DFT results

willemite-II silicon nitride, biaxially strained by +3% in the (001) plane by GGA-PBEsol => cell volume per atom 10 Å3/atom [lab value: unstrained Si3N4 (P63/m): volume 10.40 Å³/atom (295 K, diffraction)]
tetragonal Au₈O₃S (#111) by GGA-PBEsol => cell volume per atom 19 Å3/atom
cubic SrRuO3 (Pm-3m) by GGA-PBEsol => cell volume per atom 12 Å3/atom [lab value: SrRuO3 (Pnma): volume 12.08 Å³/atom (diffraction)]
NaCl-type sodium iodide, -4.5% strain applied along the [111] axis by r²SCAN => cell volume per atom 33 Å3/atom [lab value: unstrained NaI (Fm-3m): volume 33.90 Å³/atom (diffraction)]
tetragonal RhAuPb₄ (#97), +1.6% strain applied along the [110] axis by GGA-PBE => cell volume per atom 25 Å3/atom
chalcopyrite copper indium telluride by r²SCAN => cell volume per atom 30 Å3/atom [lab value: volume 29.33 Å³/atom (diffraction)]
monoclinic NaLiMn₂O₄ (#3), -3% strain applied along the [001] axis by GGA-PBEsol => cell volume per atom 10 Å3/atom
orthorhombic perovskite barium titanate by GGA-PBE => cell volume per atom 13 Å3/atom [lab value: volume 12.85 Å³/atom (diffraction)]
orthorhombic TiMoCo (#46) by r2SCAN+rVV10 => cell volume per atom 14 Å3/atom
tetragonal lead titanate, pressurized to 16 GPa by MACE-MPA-0+D3(BJ) (machine-learned potential) => cell volume per atom 11 Å3/atom [lab value: PbTiO3 (P4mm) at ambient pressure: volume 12.68 Å³/atom (298 K, diffraction)]
cubic ordered CsI₀.₅Br₀.₅ (#225), biaxially strained by +0.8% in the (001) plane by SevenNet-0 (machine-learned potential) => cell volume per atom 48 Å3/atom
tetragonal ordered HgSe₀.₅Te₀.₅ (#115) by GGA-PBE => cell volume per atom 34 Å3/atom
hexagonal Ag₂CuSn (#187) by LDA => cell volume per atom 17 Å3/atom
orthorhombic copper(II) fluoride (#61) by r2SCAN+rVV10 (remark: not the ground state) => cell volume per atom 11 Å3/atom [lab value: CuF2 (P21/c): volume 11.45 Å³/atom (diffraction)]
L10 CoNi (P4/mmm) by EAM (force field) => cell volume per atom 12 Å3/atom
Ba3B2As4 (P212121), +1% biaxial strain in the (010) plane by SevenNet-l3i5+D3(BJ) (machine-learned potential) => cell volume per atom 31 Å3/atom
Ba2TiNbSe6 (P-3m1) by SevenNet-0 (machine-learned potential) => cell volume per atom 27 Å3/atom
Ba3Sr3Mn2N6 (P-6), +1.5% biaxial strain in the (0001) plane by PET-OMat-S (machine-learned potential) => cell volume per atom 23 Å3/atom
monoclinic WTi₃O₈ (#12), biaxially strained by +0.75% in the (010) plane by CHGNet 0.3.0 (machine-learned potential) => cell volume per atom 11 Å3/atom
rhombohedral In₅PAs₂Sb₂ (#160), biaxially strained by +1.5% in the (0001) plane by GGA-PBE => cell volume per atom 32 Å3/atom
Al3B5N4P4 (Cm), -3% uniaxial strain along [100] by PBE+D3(BJ) => cell volume per atom 11 Å3/atom
monoclinic ordered Ta₀.₅Nb₀.₅N (#12) by GGA-PBE => cell volume per atom 11 Å3/atom
monoclinic ZnCrMnO₄ (#15) by PBE+U => cell volume per atom 11 Å3/atom
trigonal Mg₃H₄O₅ (#164), +1.6% strain applied along the [1-100] axis by MACE-MPA-0+D3(BJ) (machine-learned potential) => cell volume per atom 8 Å3/atom